Within evGW0@r²SCAN, B1 Br1 Cl1 I1 (P2_1/m) (under biaxial strain of -1% in the (010) plane) is found to have a calculated minimum direct band gap of 6.853 eV.
Within DD-r²SCANH, F4 Ge1 (C2/c) ((010) plane strained biaxially by +3%, remaining dimensions unchanged) is found to have a calculated minimum direct band gap of 13.38 eV.
Within DD-RSH-CAM, alpha-cristobalite SiO2 (P41212) is found to have a calculated minimum direct band gap of 10.84 eV. Experimentally, SiO2 (P42/mnm) has an optical gap of 8.75 eV (single crystal, 290 K, optical absorption threshold).
Within DFT (LDA), Ge1 O10 Sc4 Si1 (I-4m2) (+4.5% shear, axes [110] and [001]) is found to have a calculated minimum direct band gap of 2.564 eV.
C8H18N2O4 (C2/m) (P = 3 GPa) was studied in r²SCAN+D3(BJ), where its calculated minimum direct band gap equals 5.221 eV.
Within GW (G0W0@r²SCAN), LaSc3As4Se4 (Pm) (+0.75% biaxial strain in the (010) plane) is found to have a calculated minimum direct band gap of 0.960 eV.
cubic In2Ge2O7 was studied in hybrid DFT (HSE06), where its calculated minimum direct band gap equals 3.194 eV. Measurements on In2Ge2O7 (C2/m) find a band gap of 4.43 eV.
Within PBEsol+U+SOC, Cd1 O4 U1 (Cmmm) (uniaxial strain ∥ [001]: +2.4%, transverse dimensions constant) is found to have a calculated minimum direct band gap of 2.511 eV.
Within M08-HX, Cs1 In1 Se1 (P4/nmm) is found to have a calculated minimum direct band gap of 2.877 eV and a median photon energy hν for optical transitions of 5.891 eV.
Within DFT (LDA), 4H-SnS2 (P6_3mc) is found to have a calculated minimum direct band gap of 1.475 eV. Measurements on SnS2 (P-3m1) find a smallest direct gap of 2.88 eV (optical measurement).
Within HSE06@PBE, Mg3 O4 Zn1 (Pmmm) (under biaxial strain of -1% in the (100) plane) is found to have a calculated minimum direct band gap of 5.546 eV.
C2H4N2Te2 (P21/c) was studied in GW (G0W0@HSE06), where its calculated minimum direct band gap equals 2.959 eV.
α-cristobalite GeO2 (+3.6% shear, axes [100] and [001]) was studied in DFT-PBEsol, where its calculated minimum direct band gap equals 3.355 eV. Measurements on unstrained GeO2 (rutile, P42/mnm) find a band gap of 4.68 eV.
Within DFT (LDA), Hf1 O6 Si2 (C2) (in the unit cell of TiSi2O6) is found to have a calculated minimum direct band gap of 5.309 eV.
Within DFT-PBEsol, C14H24Si2 (C2/m) is found to have a calculated minimum direct band gap of 4.660 eV.
Within rVV10, F1 I1 Te1 Zr1 (R3m) (in the unit cell of ZrTeHI) is found to have a calculated minimum direct band gap of 0.147 eV.